Compound	Symmetry	System	Functional	Remark	E_f [eV per atom]	experiment
SnGe2	P3m1	-	rSCAN	doubtful: it includes the strain energy of another functional's geometry	0.05	-
half-Heusler SnAuMg	-	-	DFT (PBEsol)	-	-0.49	-
VTaN2	P-6	-	PW91	-	-1.33	-
SmPd2Al2	I4/mmm	-	DFT (PBE)	-	-0.75	-
HoRu2Ge2	I4/mmm	-	PET-OMat-S (machine-learned potential)	-	-0.62	-
SnZn2Li6Ni6Ge	Fmm2	-	PET-OMat-S (machine-learned potential)	-	-0.19	-
ε-Ti2N	P42/mnm	-	r2SCAN meta-GGA	-	-1.48	formation enthalpy -397.4 kJ/mol (handbook value quoted as experimental)
Nb2HfSr3O9	P4/mmm	-	r2SCAN meta-GGA	-	-3.33	-
TaMoS4	P-3m1	-	PBE+D3(BJ)	-	-1.07	-
SnGeSi	P3m1	-	RPBE	-	0.13	-
In4Au	I4/mmm	-	DFT-LDA	doubtful: it includes the strain energy of another functional's geometry	-0.04	-
Ir2Zr	Fd-3m	-	MACE-MPA-0 (machine-learned potential)	-	-0.68	-
CuInNF	P3m1	-	r2SCAN meta-GGA	-	-0.62	-
HfSiGe2	P3m1	-	PET-OMat-S (machine-learned potential)	-	0.31	-
In5PAs3Sb	R3m	-	DFT (PBEsol)	-	-0.15	-
FeYTe3	Pm-3m	-	PET-OMat-S (machine-learned potential)	-	-0.14	-
B2PSb	P3m1	-	PET-OMAD-S (machine-learned potential)	-	0.12	-
Sc5N4P	R-3m	-	r2SCAN meta-GGA	doubtful: it includes the strain energy of another functional's geometry	-2.00	-
NbTaVC3	P-3m1	P-3m1 order with 33% unlike pairs	DFT (PBEsol)	-	-0.57	-
CsRbCl8	Pc	-	DFT (PBE)	-	-0.90	-
Sc6InN7	Immm	-	PET-MAD-S 1.6 (machine-learned potential)	-	-1.90	-
HgMn3OF6	P63mc	-	PBE+U	-	-2.41	-
VNi2Si	Pmm2	-	r2SCAN meta-GGA	doubtful: it includes the strain energy of another functional's geometry	-0.30	-
HfSiO4	Fmmm	-	DFT (PBEsol)	-	-3.06	HfSiO4 (I41/amd): formation enthalpy -2050 kJ/mol (powder, 298 K, drop solution calorimetry)